DFT results

ordered Sn0.2Si0.8C (R3m); PET-OMat-S (machine-learned potential); Hill shear modulus: 153.8 GPa; Hill-averaged Young's modulus: 358.8 GPa; elastic stiffness coefficient c11: 391.9 GPa; elastic stiffness coefficient c12: 87.02 GPa; elastic stiffness coefficient c13: 44.43 GPa; elastic stiffness coefficient c33: 477.9 GPa
Fe2As2N3Br3 (P1); MS0; magnetic moment per atom: 0.00 μB/atom
MgPb3Sn2Se6 (P3m1), +2% uniaxial strain along [11-20]; r2SCAN; atomic volume: 27.5 Å^3/atom
Zn3InFeO6 (R3m); EV93; magnetic moment per atom: 0.25 μB/atom
Nb3WC2N2 (P3m1); SCAN; optical reflectance for 589 nm light: 45.02 %; refractive index at 589 nm: 4.285; extinction coefficient at 589 nm: 1.801; refractive index at 193 nm: 2.260; extinction coefficient at 193 nm: 2.407
Ta2NiMo6 (C2/m); HSE06; atomic volume: 15.5 Å^3/atom
Cd2ZnSe3 (P3m1); MACE-MPA-0 (machine-learned potential); Hill shear modulus: 15.07 GPa; Hill-averaged Young's modulus: 40.53 GPa; elastic stiffness coefficient c11: 67.22 GPa; elastic stiffness coefficient c12: 32.12 GPa; elastic stiffness coefficient c13: 28.40 GPa; elastic stiffness coefficient c33: 80.00 GPa
NbMoW4CN5 (Pm); PBEsol; density of states within about 0.4 eV of the Fermi energy: 0.425 states/eV per atom
AuS2Cl (C222_1), -0.5% uniaxial strain along [100]; TASK; hole effective mass mh* harmonically averaged over directions: 1.479 m_e
La2CoPt3Ge4 (P-4m2), spins alternating (001) planes; r2SCAN; magnetic moment per atom: 0.00 μB/atom
PtPdSi2 (P4/mmm); HSE12; theoretical Eg: 0.00 eV
CuFeS2 (I-4), +1.5% uniaxial strain along [001]; optB88-vdW (remark: doubtful: the cell may not be fully relaxed); maximum local spin moment: 2.783 μB; vs observed: unstrained CuFeS2 (chalcopyrite, tetragonal, I-42d): ordered moment = 3.85 μB (for Fe, powder neutron diffraction)
Mn5Au (Cmmm); PBEsol; density of states within about 0.4 eV of the Fermi energy: 1.109 states/eV per atom; Hill shear modulus: 111.3 GPa; Hill-averaged Young's modulus: 264.8 GPa; Γ-point frequency of the computational cell's topmost phonon branch: 264.7 cm⁻¹; maximum local spin moment: 2.748 μB; ν (Hill average): 0.190
Ba2AuNiSb2 (P-6m2); rev-vdW-DF2; theoretical Eg: 0.00 eV
La5OsSe4 (I4/m); PET-OMat-S (machine-learned potential); Hill shear modulus: 30.59 GPa; Hill-averaged Young's modulus: 78.32 GPa; elastic stiffness coefficient c11: 122.2 GPa; elastic stiffness coefficient c12: 39.25 GPa; elastic stiffness coefficient c13: 24.84 GPa; elastic stiffness coefficient c33: 113.7 GPa
Cu4LiAl (C2/m), +2% uniaxial strain along [001], other dimensions held; PBEsol; density of states within about 0.2 eV of the Fermi energy: 0.293 states/eV per atom; E_strained − E_unstrained: 2.726 meV per atom; axial stress under uniaxial loading (tensile positive): 3.565 GPa